DFT results

cubic NbKF₆ in #225
functional: DFT (PBEsol)
volume: 23.6 Å³ per atom
measured: NbKF6 (P-4c2): volume 16.85 Å³/atom (diffraction)

monoclinic V₂MgSi₂₁O₄₈ in #5
functional: r2SCAN+rVV10
volume: 12.6 Å³ per atom

tetragonal TaCu₅La₂Ba₄O₁₄ in #127
functional: r2SCAN meta-GGA
volume: 14.3 Å³ per atom

rhombohedral Ac₂TeSe in #166
functional: r2SCAN+rVV10
volume: 34.1 Å³ per atom

rhombohedral YbGeF₆ in #148
functional: r2SCAN meta-GGA
volume: 14.8 Å³ per atom

orthorhombic ThSc₈CsGe₂N₆ in #59
functional: r2SCAN meta-GGA
volume: 17.2 Å³ per atom

monoclinic Sc₂AuAgO₄ in #13
functional: r2SCAN+rVV10
volume: 13.6 Å³ per atom

monoclinic BiKSe₂ in #15
functional: r2SCAN+rVV10
volume: 32.3 Å³ per atom
measured: BiKSe2 (R-3m): volume 30.22 Å³/atom (298 K, diffraction)

Sc5Ge4 in Pnma
functional: r2SCAN meta-GGA
volume: 19.8 Å³ per atom

orthorhombic NiCo₂Ge₃ in #62
functional: r2SCAN meta-GGA
volume: 13.1 Å³ per atom

orthorhombic Al₂BeZn₅Cu₂Se₄S₆ in #21
functional: HSE06 hybrid DFT
volume: 20.0 Å³ per atom

orthorhombic Ta₃NdO₉ in #26
functional: r2SCAN meta-GGA
volume: 13.8 Å³ per atom
measured: Ta3NdO9 (P21/m): volume 12.79 Å³/atom (diffraction)

trigonal Zn₄SeS₃ in #156
functional: r2SCAN+rVV10
volume: 20.1 Å³ per atom

Sr3IrO6 in R-3
functional: r2SCAN+rVV10
volume: 14.7 Å³ per atom

orthorhombic Ti₂Zn₃O₇ in #36
functional: r2SCAN meta-GGA
volume: 10.2 Å³ per atom

rhombohedral Th₂Cs₂As₃ in #166
functional: r2SCAN+rVV10
volume: 39.7 Å³ per atom

Li2BaPt3 in P6/mmm
functional: r2SCAN meta-GGA
volume: 18.0 Å³ per atom

orthorhombic AlLiCs₂AsP in #64
functional: r2SCAN+rVV10
volume: 27.3 Å³ per atom

tetragonal Hg₂FeTi₂ in #139
functional: r2SCAN meta-GGA
volume: 17.3 Å³ per atom

Ba2C3 in C2/m
functional: r2SCAN+rVV10
volume: 20.3 Å³ per atom

tetragonal Hf₃GeSi₂O₁₂ in #88
functional: r2SCAN meta-GGA
volume: 9.9 Å³ per atom

tetragonal ZrMgSb in #129
functional: r2SCAN meta-GGA
volume: 23.3 Å³ per atom

RbNaDy2O4 in P63mc
functional: r2SCAN meta-GGA
volume: 15.5 Å³ per atom

monoclinic Ga₂Ge₂O₇ in #14
functional: r2SCAN meta-GGA
volume: 10.8 Å³ per atom

cubic Zn₆Ru₉GeSb₈ in #225
functional: r2SCAN+rVV10
volume: 17.4 Å³ per atom

monoclinic InTeI in #14
functional: r2SCAN+rVV10
volume: 39.0 Å³ per atom
measured: volume 38.96 Å³/atom (diffraction)

CaCuGe2O6 in C2/c
functional: r2SCAN+U+rVV10
volume: 11.8 Å³ per atom
measured: CaCuGe2O6 (P21/c): volume 11.74 Å³/atom (250 K, diffraction)

rhombohedral WP₈O₁₂ in #166
functional: r2SCAN meta-GGA
volume: 14.3 Å³ per atom

hexagonal Nb₉Ni₂S₆ in #189
functional: r2SCAN+rVV10
volume: 17.9 Å³ per atom

trigonal ReInMnO₇ in #147
functional: r2SCAN+U+rVV10
volume: 12.9 Å³ per atom

cubic InAgCs₂Cl₆
functional: r2SCAN+rVV10
volume: 28.3 Å³ per atom
measured: volume 28.68 Å³/atom (213 K, diffraction)

CaGdTl2 in P4/mmm
functional: r2SCAN meta-GGA
volume: 28.1 Å³ per atom